When RuIr (space group R3̄m) is calculated with rev-vdW-DF2, the density of states within about 0.2 eV of the Fermi level is 0.893 states/eV per atom and the mean Fermi velocity is 7.188 10⁵ m/s. We ran SCAN on Li₃InGa (space group R3m) and found that its density of states within about 0.2 eV of the Fermi level is 0.201 states/eV per atom. We ran PBE on a (0001)-oriented surface of C40 NbSi₂ (8.8 Å film) and found that its density of states within about 0.2 eV of the Fermi level is 0.756 states/eV per atom. When a (001)-oriented surface of pyrite-type PdSe₂ (9.3 Å film) is calculated with PBE (remark: doubtful), the density of states within about 0.2 eV of the Fermi level is 0.460 states/eV per atom. When a sheet of NbWSe4 (space group C2/m) (2 layers) is calculated with rev-vdW-DF2, the density of states within about 0.2 eV of the Fermi level is 0.555 states/eV per atom. We ran PBEsol on a (010)-oriented surface of ordered Hf₀.₅Ti₁.₅N (space group Amm2) (13.9 Å film) and found that its density of states within about 0.2 eV of the Fermi level is 0.688 states/eV per atom. We ran PBE on a (100) surface slab of ordered Hf₀.₅Ti₀.₅Ge₀.₅Si₁.₅ (about 9 Å thick (on the ordered crystal's own axes), with Pt for the outermost Ge) and found that its density of states within about 0.2 eV of the Fermi level is 0.557 states/eV per atom. We ran LDA on L10 CoPt and found that its density of states within about 0.2 eV of the Fermi level is 1.197 states/eV per atom, its mean Fermi velocity is 3.698 10⁵ m/s, its spin polarisation near the Fermi level is -65.06 % and its largest spin moment on one atom is 1.927 μB. In the lab, CoPt (P4/mmm) shows an ordered moment of 1.7 μB (for Co, on a powder). When the (100) surface of AuIn4 (space group C2/m) (12.1 Å film) is calculated with AM05, the density of states within about 0.2 eV of the Fermi level is 0.410 states/eV per atom. When a (001) film of InTe (about 9 Å thick, with Ga for the outermost In) is calculated with AM05, the density of states within about 0.2 eV of the Fermi level is 0.527 states/eV per atom. When YVAl₆ (space group I4mm) is calculated with PBEsol, the density of states within about 0.2 eV of the Fermi level is 0.432 states/eV per atom, the shear modulus (Hill average) is 75.71 GPa, the Young's modulus (Hill average) is 180.3 GPa, the elastic constant C11 is 187.7 GPa, the elastic constant C12 is 60.89 GPa and the elastic constant C13 is 48.48 GPa. When a (110)-oriented surface of L10 NiZn (9.6 Å film) is calculated with PBEsol, the density of states within about 0.2 eV of the Fermi level is 0.408 states/eV per atom. We ran PBE on a (111)-oriented surface of Pd₃In (space group Pm3̄m) (9.1 Å film) and found that its density of states within about 0.2 eV of the Fermi level is 0.758 states/eV per atom. When a (112̄0)-oriented surface of Hf₂ZrCN (space group R3m) (8.1 Å film) is calculated with PBEsol, the density of states within about 0.2 eV of the Fermi level is 0.743 states/eV per atom. When a (110)-oriented surface of Nb₂WCrN₂ (space group P4mm) (4.3 Å film) is calculated with PBE (remark: doubtful), the density of states within about 0.2 eV of the Fermi level is 0.683 states/eV per atom. When the (100) surface of LaCo2B2 (space group I4/mmm) (7.1 Å film) is calculated with PBE, the density of states within about 0.2 eV of the Fermi level is 0.726 states/eV per atom. When a (001)-oriented surface of Au (10.4 Å film) is calculated with PBEsol, the density of states within about 0.2 eV of the Fermi level is 0.307 states/eV per atom. We ran PBE on a (110) surface slab of V₂CB (about 8 Å thick ({100} on the underlying cubic axes), with Cr for the outermost V) and found that its density of states within about 0.2 eV of the Fermi level is 0.703 states/eV per atom and its spin polarisation near the Fermi level is 3.35 %. We ran LDA on a (100)-oriented surface of PtZnAl₄ (space group I422) (9.2 Å film) (remark: doubtful) and found that its density of states within about 0.2 eV of the Fermi level is 0.407 states/eV per atom. When a (110) film of AgCuAl2 (about 8 Å thick) is calculated with r2SCAN, the density of states within about 0.2 eV of the Fermi level is 0.355 states/eV per atom. When a (0001) surface slab of Al (about 12 Å thick, with Ni for the outermost Al) is calculated with WC, the density of states within about 0.2 eV of the Fermi level is 0.606 states/eV per atom. When the (110) surface of TaNb3 (space group Fm-3m) (9.4 Å film) is calculated with r2SCAN, the density of states within about 0.2 eV of the Fermi level is 1.300 states/eV per atom. When a (100)-oriented surface of TiSiGe (space group C2/m) (13.7 Å film) is calculated with LDA, the density of states within about 0.2 eV of the Fermi level is 0.345 states/eV per atom. When a (010)-oriented surface of TiNbSi₄ (space group Amm2) (3.5 Å film) is calculated with PBEsol, the density of states within about 0.2 eV of the Fermi level is 0.964 states/eV per atom.